At the r²SCAN level, Mg3HgZnS5 in R3m (+0.5% biaxial strain in the (11-20) plane) shows an average volume per atom of 22.8 A^3/atom.

At the PET-MAD-S 1.6 (machine-learned potential) level, BiNbO4 in I41/amd shows an average volume per atom of 15.6 A^3/atom. In experiments on BiNbO4 (P-1), the volume is 13.55 Å³/atom (diffraction).

According to GGA-PBEsol, intermetallic V2NbCu3 in P4/mmm has a D(E) averaged from about 0.2 eV below to about 0.2 eV above EF of 1.022 states/eV per atom, a Voigt–Reuss–Hill shear modulus of 65.20 GPa, a Young's modulus E in the Hill approximation of 175.0 GPa, an elastic stiffness constant C11 of 271.0 GPa, an elastic stiffness constant C12 of 122.4 GPa and an elastic stiffness constant C13 of 156.5 GPa.

At the r²SCAN level, Br1 Cl1 I1 Y1 in P-1 (remark: doubtful) shows a CBM effective mass of 1.48 mₑ.